Relaxed structures from a DFT study of interstitial Mn in InSe (R3m)

They can include metastable forms and reference structures, such as a clean host or a free molecule. Learned potentials proposed many of the starting structures, and made any amorphous part.

A periodic cell (In24MnSe24, charge +1, net moment 4 μB), relaxed in DD-RSH-CAM with forces of up to 0.14 eV/Å left:
49
Lattice="-8.0384 2.3205 -8.4174 -2.0096 -8.1217 -8.4174 -10.048 1.1602 8.4174" pbc="T T T"
In -10.076 -5.793 -14.167
Se -9.866 -3.595 -12.732
Mn -7.877 -4.643 -11.314
Se -12.07 -2.307 -9.729
Se -6.147 -5.793 -9.644
Se -9.941 -5.731 -9.559
Se -8.02 -2.415 -9.586
In -16.093 -4.657 -8.6
In -10.09 -1.143 -8.452
In -12.079 -4.599 -8.444
In -7.984 -4.628 -8.065
In -16.03 -4.691 -5.823
In -5.987 -1.246 -5.665
In -13.974 -1.106 -5.682
In -12.069 -4.628 -5.64
In -3.982 -4.603 -5.644
In -10.016 -1.145 -5.644
In -8.041 -4.64 -5.313
Se -16.091 -2.341 -4.557
Se -6.007 1.227 -4.489
Se -14.099 -5.788 -4.422
Se -12.031 -2.298 -4.389
Se -14.056 1.174 -4.39
Se -10.027 1.184 -4.417
Se -10.149 -5.837 -4.301
Se -5.94 -5.811 -4.303
Se -4.006 -2.297 -4.341
Se -8.017 -2.228 -4.306
Se -14.027 -1.039 -1.428
Se -12.203 -4.559 -1.322
Se -8.084 -4.617 -1.34
Se -6.057 -1.172 -1.317
Se -2.043 -1.156 -1.326
Se -10.043 -1.107 -1.324
Se -16.139 2.306 -1.333
Se -12.012 2.336 -1.342
In -12.101 -6.893 -0.114
In -10.133 -3.454 -0.139
In -6.07 -3.494 -0.074
In -14.181 -3.283 -0.031
In -4.066 -0.062 -0.024
In -15.998 -0.002 -0.042
In -12.051 0.037 -0.049
In -8.035 -0.022 -0.017
In -10.107 -3.441 2.647
In -12.072 -0.006 2.762
In -8.052 0.005 2.787
In -4.013 0.047 2.783
Se -10.061 -1.192 4.007

A periodic cell (In24MnSe24, charge +1, net moment 6 μB), relaxed in DD-RSH-CAM:
49
Lattice="-8.0384 2.3205 -8.4174 -2.0096 -8.1217 -8.4174 -10.048 1.1602 8.4174" pbc="T T T"
In -10.072 -5.809 -14.182
Se -9.949 -3.531 -12.837
Mn -7.988 -4.665 -11.332
Se -12.066 -2.312 -9.74
Se -9.962 -5.749 -9.556
Se -6.129 -5.749 -9.604
Se -8.061 -2.422 -9.609
In -16.086 -4.654 -8.588
In -12.086 -4.597 -8.429
In -10.101 -1.139 -8.448
In -8.021 -4.623 -8.075
In -16.026 -4.665 -5.806
In -5.997 -1.232 -5.687
In -13.981 -1.103 -5.685
In -12.06 -4.619 -5.623
In -4.014 -4.568 -5.645
In -10.026 -1.146 -5.642
In -8.033 -4.641 -5.318
Se -16.085 -2.322 -4.535
Se -6.008 1.232 -4.488
Se -14.094 -5.779 -4.411
Se -12.035 -2.294 -4.377
Se -4.007 -2.283 -4.354
Se -14.038 1.175 -4.376
Se -10.004 1.183 -4.406
Se -10.127 -5.834 -4.289
Se -5.932 -5.81 -4.309
Se -8.013 -2.232 -4.314
Se -14.042 -1.093 -1.393
Se -12.156 -4.59 -1.332
Se -8.059 -4.619 -1.344
Se -2.054 -1.163 -1.33
Se -10.047 -1.102 -1.326
Se -6.052 -1.15 -1.301
Se -16.119 2.293 -1.343
Se -12.014 2.324 -1.335
In -12.095 -6.93 -0.128
In -10.105 -3.453 -0.147
In -6.047 -3.482 -0.073
In -16.04 -0.015 -0.064
In -14.108 -3.339 -0.032
In -12.06 0.024 -0.048
In -8.044 -0.031 0.009
In -4.048 -0.042 -0.023
In -10.067 -3.426 2.638
In -12.058 0.009 2.762
In -8.04 -0.003 2.814
In -3.996 0.029 2.785
Se -10.062 -1.19 4.022
